Simulation summary

formula, space group, system, theory, remark, result, experimental value
PdPtSi, I-4m2, -, PBEsol, -, mean atomic volume 15 A^3/atom, -
AlGa2N3, Cm, +3% uniaxial strain along [100], PBE, -, calculated lowest direct bandgap 2.080 eV, "AlGa2N3 (alloy, P63mc): band gap = 4.09 eV (film, photoluminescence peak)"
ScB3P4, Amm2, -, LDA, -, D(E) averaged from about 0.4 eV below to about 0.4 eV above E_F 0.246 states/eV per atom, -
Li2BiF5, I4/m, -, LDA, doubtful: the cell may not be fully relaxed; without LO-TO splitting, highest phonon wavenumber at q = 0 (without LO–TO splitting) 743 cm⁻¹, -